optB88-vdW gives the Sn(Mg) defect in cubic magnesium nitride (1 in 24) a calculated widest DOS gap near the Fermi level E_F of 0.968 eV and a calculated HOMO-LUMO energy gap ΔE_HL of 0.263 eV. Experiment gives undoped Mg3N2 (Ia-3) a band gap of 2.8 eV.
TM gives tetragonal YHfSb (No. 129) a DOS within ~0.2 eV of E_F of 0.805 states/eV per atom.